[DFT (PBE)] hafnium titanium niobium nitride HfTi2Nb2N5 [R3m, #160]: lattice constant a = 3.090 Å, lattice constant c = 38.11 Å, density = 8.377 g/cm³, mean distance to the nearest neighbour = 2.182 Å, shortest distance from Nb to its first shell of neighbours = 2.205 Å, longest distance from Nb to its first shell of neighbours = 2.225 Å
[DFT-LDA] titanium tantalum niobium carbide TiTa2NbC4 [Cmmm, #65], +1.6% biaxial strain in the (001) plane: lattice constant a = 6.307 Å, lattice constant b = 8.923 Å, lattice constant c = 3.076 Å, density = 10.56 g/cm³, mean distance to the nearest neighbour = 2.197 Å, shortest distance from Ti to its first shell of neighbours = 2.181 Å
[DFT (PBEsol)] indium gallium nitride InGa3N4 [P3m1, #156]: lattice constant a = 3.263 Å, lattice constant c = 10.71 Å, density = 6.392 g/cm³, mean distance to the nearest neighbour = 1.963 Å, shortest distance from In to its first shell of neighbours = 2.075 Å, longest distance from In to its first shell of neighbours = 2.164 Å
[DFT (r2SCAN)] TiSiN2O [Cc], +1.2% biaxial strain in the (010) plane: lattice constant a = 9.660 Å, lattice constant b = 5.725 Å, lattice constant c = 5.145 Å, density = 2.800 g/cm³, mean distance to the nearest neighbour = 1.712 Å, shortest distance from Ti to its first shell of neighbours = 1.828 Å
[DFT (r2SCAN)] ScAl3O6 [Cm]: lattice constant a = 12.17 Å, lattice constant b = 3.017 Å, lattice constant c = 5.755 Å, density = 3.580 g/cm³, mean distance to the nearest neighbour = 1.808 Å, β of the conventional cell = 103.0 °
[DFT (PBE)] MgFeO3 [R-3]: lattice constant a = 4.954 Å, lattice constant c = 13.71 Å, density = 4.381 g/cm³, mean distance to the nearest neighbour = 1.919 Å, shortest distance from O to its first shell of neighbours = 1.894 Å, longest distance from O to its first shell of neighbours = 2.191 Å
[DFT (PBEsol)] cerium hafnium oxide Ce2HfO6 [Immm, #71], +2% uniaxial strain along [100]: lattice constant a = 3.819 Å, lattice constant b = 5.264 Å, lattice constant c = 11.02 Å, density = 8.314 g/cm³, mean distance to the nearest neighbour = 2.220 Å, shortest distance from O to its first shell of neighbours = 2.170 Å
[DFT (PBEsol)] wurtzite magnesium telluride: lattice constant a = 4.562 Å, lattice constant c = 7.414 Å, density = 3.775 g/cm³, mean distance to the nearest neighbour = 2.788 Å, shortest distance from Mg to its first shell of neighbours = 2.788 Å, longest distance from Mg to its first shell of neighbours = 2.794 Å [experiment: a = 4.54, c = 7.395 Å, density 3.85 g/cm³ (wurtzite)]
[DFT (r2SCAN)] mercury zinc telluride HgZn5Te6 [Cm, #8], -3% biaxial strain in the (100) plane: lattice constant a = 7.682 Å, lattice constant b = 12.73 Å, lattice constant c = 7.350 Å, density = 6.304 g/cm³, mean distance to the nearest neighbour = 2.616 Å, shortest distance from Te to its first shell of neighbours = 2.590 Å
[DFT (r2SCAN)] SrFe2HfO6 [R3], +2% biaxial strain in the (0001) plane: lattice constant a = 5.488 Å, lattice constant c = 13.84 Å, density = 6.537 g/cm³, mean distance to the nearest neighbour = 2.026 Å, shortest distance from Sr to its first shell of neighbours = 2.443 Å, longest distance from Sr to its first shell of neighbours = 2.679 Å
[DFT (PBE)] Hf4Fe2B [Fd-3m]: lattice constant a = 12.31 Å
[DFT (PBE)] sodium chromium iron fluoride Na2CrFeF6 [C2/m, #12], -1% biaxial strain in the (001) plane: lattice constant a = 10.26 Å, lattice constant b = 3.179 Å, lattice constant c = 7.551 Å, density = 3.612 g/cm³, mean distance to the nearest neighbour = 2.118 Å, shortest distance from F to its first shell of neighbours = 1.969 Å
[PBE+D3(BJ)] α-plumbous oxide: lattice constant a = 4.034 Å, lattice constant c = 4.994 Å, density = 9.119 g/cm³, mean distance to the nearest neighbour = 2.341 Å [experiment: a = 3.963, c = 5.009 Å (182 K, diffraction), density 9.3 g/cm³ (litharge (tetragonal))]
[r²SCAN+rVV10] ScGe2SbTe5 [P3m1]: lattice constant a = 4.199 Å, lattice constant c = 17.06 Å, density = 6.056 g/cm³, mean distance to the nearest neighbour = 2.918 Å
[DFT (PBE)] ilmenite-type sodium metaniobate: lattice constant a = 5.382 Å, lattice constant c = 15.86 Å, density = 4.103 g/cm³, mean distance to the nearest neighbour = 1.997 Å, shortest distance from Nb to another atom = 1.899 Å [experiment: a = 5.343, c = 15.649 Å (time-of-flight powder neutron diffraction); NaNbO3 (orthorhombic, Pbcm): density 4.55 g/cm³]
[DFT (PBEsol)] hafnium vanadium nitride Hf2V3N5 [R-3m, #166], +1.6% biaxial strain in the (0001) plane: lattice constant a = 3.074 Å, lattice constant c = 35.85 Å, density = 9.848 g/cm³, mean distance to the nearest neighbour = 2.127 Å, shortest distance from N to its first shell of neighbours = 2.086 Å, longest distance from N to its first shell of neighbours = 2.225 Å
[DFT (r2SCAN)] zirconium tungsten tin sulfide ZrWSn2S8 [C2/m, #12]: lattice constant a = 12.67 Å, lattice constant b = 7.440 Å, lattice constant c = 7.149 Å, density = 4.525 g/cm³, mean distance to the nearest neighbour = 2.482 Å, β of the conventional cell = 123.1 °
[DFT (PBEsol)] Y-Cu-Al compound YCuAl [P-62m, #189]: lattice constant a = 7.083 Å, lattice constant c = 3.844 Å, density = 5.353 g/cm³, mean distance to the nearest neighbour = 2.707 Å [experiment: a = 7.036, c = 4.03 Å (Fe2P type)]
[PBE+D3(BJ)] hexagonal cadmium(II) telluride: lattice constant a = 4.601 Å, lattice constant c = 7.558 Å, density = 5.752 g/cm³, mean distance to the nearest neighbour = 2.822 Å, shortest distance from Cd to another atom = 2.822 Å [experiment: a = 4.57, c = 7.47 Å, density 5.9 g/cm³ (wurtzite, 300 K)]
[DFT (PBE)] indium aluminum oxide InAlO3 [R32, #155]: lattice constant a = 5.238 Å, lattice constant c = 13.77 Å, density = 5.778 g/cm³, mean distance to the nearest neighbour = 1.993 Å, shortest distance from Al to its first shell of neighbours = 1.945 Å, longest distance from Al to its first shell of neighbours = 2.007 Å
[DFT (PBEsol)] MgTiO3 (magnesium titanium trioxide) [R-3c, #167]: lattice constant a = 5.174 Å, lattice constant c = 13.17 Å, density = 3.920 g/cm³, mean distance to the nearest neighbour = 1.956 Å, shortest distance from Mg to its first shell of neighbours = 1.980 Å, longest distance from Mg to its first shell of neighbours = 1.980 Å [experiment: MgTiO3 (R-3): density 3.85 g/cm³]
[DFT (PBE)] fluorite-type strontium difluoride, at 6 GPa: lattice constant a = 5.707 Å, density = 4.489 g/cm³, mean distance to the nearest neighbour = 2.471 Å, shortest distance from F to its first shell of neighbours = 2.471 Å, longest distance from F to its first shell of neighbours = 2.471 Å, change in volume = -7.476 % [experiment: SrF2 (Fm-3m) at ambient pressure: a = 5.8 Å (300 K); SrF2 (fluorite, Fm-3m) at ambient pressure: density 4.277 g/cm³ (from X-ray cell)]
[DFT (PBEsol)] Nb5TaAs2P4 [Imm2, #44], +1% biaxial strain in the (001) plane: lattice constant a = 3.387 Å, lattice constant b = 3.391 Å, lattice constant c = 33.91 Å, density = 7.838 g/cm³, mean distance to the nearest neighbour = 2.540 Å, shortest distance from Nb to its first shell of neighbours = 2.515 Å
[r²SCAN+rVV10] Hf2ZrSSe5 [P3m1, #156], +1% uniaxial strain along [0001]: lattice constant a = 3.742 Å, lattice constant c = 18.62 Å, density = 6.436 g/cm³, mean distance to the nearest neighbour = 2.649 Å, shortest distance from Se to its first shell of neighbours = 2.667 Å, longest distance from Se to its first shell of neighbours = 2.683 Å
[DFT (PBEsol)] kesterite copper zinc tin sulphide, -3% uniaxial strain along [001]: lattice constant a = 5.441 Å, lattice constant c = 10.44 Å, density = 4.723 g/cm³, mean distance to the nearest neighbour = 2.298 Å, shortest distance from Sn to its first shell of neighbours = 2.440 Å, longest distance from Sn to its first shell of neighbours = 2.440 Å [experiment: unstrained Cu2ZnSnS4 (tetragonal, I-4): density 4.6 g/cm³; unstrained Cu2ZnSnS4 (I-4): a = 5.434, c = 10.85 Å (293 K, diffraction)]
[DFT (PBE)] Sn5S2SeTe2 [I4mm], at 3 GPa: lattice constant a = 4.257 Å, lattice constant c = 30.51 Å, density = 5.956 g/cm³, mean distance to the nearest neighbour = 2.825 Å, shortest distance from Te to its first shell of neighbours = 2.985 Å, longest distance from Te to its first shell of neighbours = 3.287 Å
[DFT (PBEsol)] lead hafnium zirconium oxide Pb2HfZrO6 [R3m, #160], +1% uniaxial strain along [11-20]: lattice constant a = 5.843 Å, lattice constant c = 14.48 Å, density = 9.018 g/cm³, mean distance to the nearest neighbour = 2.108 Å, shortest distance from Zr to its first shell of neighbours = 2.032 Å, longest distance from Zr to its first shell of neighbours = 2.176 Å
[DFT (PBE)] Mn3Pt9B5 [Amm2]: lattice constant a = 3.105 Å, lattice constant b = 15.68 Å, lattice constant c = 9.015 Å
[DFT (PBE)] Sc-Mn-Pb compound Sc4Mn2Pb5 [Ibam, #72]: lattice constant a = 9.094 Å, lattice constant b = 18.72 Å, lattice constant c = 5.992 Å
[DFT (r2SCAN)] ruthenium cobalt nickel silicide RuCo2NiSi8 [Pmmm, #47], +1.5% biaxial strain in the (001) plane: lattice constant a = 3.809 Å, lattice constant b = 5.648 Å, lattice constant c = 7.442 Å, density = 5.209 g/cm³, mean distance to the nearest neighbour = 2.322 Å, shortest distance from Ru to its first shell of neighbours = 2.428 Å
[PBE+U] SrLuNi4O7 [Cmc21]: lattice constant a = 6.234 Å, lattice constant b = 10.59 Å, lattice constant c = 10.34 Å
[DFT-LDA] In6N2As3Sb [P3m1, #156], -1% uniaxial strain along [11-20]: lattice constant a = 4.030 Å, lattice constant c = 20.41 Å, density = 6.200 g/cm³, mean distance to the nearest neighbour = 2.389 Å, shortest distance from In to its first shell of neighbours = 2.123 Å, longest distance from In to its first shell of neighbours = 2.621 Å